Compound; Symmetry; Functional; Remark; Result; experimental value
monoclinic Ga₂GeTe₄; #11; r2SCAN+rVV10; -; heat of formation -0.3 eV/atom; -
hexagonal Zn₂AuInO₄; #187; HSE06 hybrid DFT; -; calculated band gap 0.9 eV; -
monoclinic Ca₂HfRuO₆; #9; a test of r2SCAN's magnetic order (no splitting calculated); not an altermagnet; HSE06 mean altermagnetic band splitting 0.000 eV; -
tetragonal ordered Cd₀.₅Zn₀.₅O; #115; r2SCAN meta-GGA; -; "crystal density 6.28 g/cm3; energy relative to competing phases 74 meV atom⁻¹; crystal binding energy relative to isolated atoms 3.43 eV/atom"; -
Cd2Mn3O8; C2/m; a Pourbaix diagram (r2SCAN+U, with tabulated energies of ions and oxides); -; "max. dissolved or volatilized atom fraction (O and H not counted, pH 14, E = 0.6 to 1.5 V) 100 %; V(O-containing solid products)/V(parent) at maximum ΔG_pbx over 0.6 to 1.5 V, pH 14 0.00; max. ΔG_pbx (pH 14, 0.6 to 1.5 V) 0.08 eV/atom"; -
rhombohedral MgSiN₂; #166; r2SCAN meta-GGA; -; heat of formation -1.1 eV/atom; -
orthorhombic WCoBe; #74; r2SCAN meta-GGA; -; "crystal density 12.38 g/cm3; energy relative to competing phases 16 meV atom⁻¹; crystal binding energy relative to isolated atoms 5.64 eV/atom; DOS at the Fermi level 0.60 per eV per atom"; -
monoclinic GdIrO₃; #14; r2SCAN meta-GGA; -; "max. atomic moment 6.86 μB; μ0M 0.00 T; magnetic energy difference ΔE = E_other − EFM (lowest-energy other order) -3.9 meV per magnetic atom"; -
monoclinic TaN₂; #12; r2SCAN meta-GGA; -; heat of formation -1.0 eV/atom; -
orthorhombic ZnAl₂SiO₆; #63; r2SCAN meta-GGA; -; heat of formation -2.9 eV/atom; -
monoclinic NaIn₃; #12; r2SCAN meta-GGA; -; "crystal density 5.30 g/cm3; energy relative to competing phases -13 meV atom⁻¹; crystal binding energy relative to isolated atoms 2.27 eV/atom; DOS at the Fermi level 0.21 per eV per atom"; -
monoclinic TiF₃; #15; r2SCAN+U+rVV10; -; heat of formation -3.7 eV/atom; TiF3 (R-3c): formation enthalpy -1435 kJ/mol (298 K)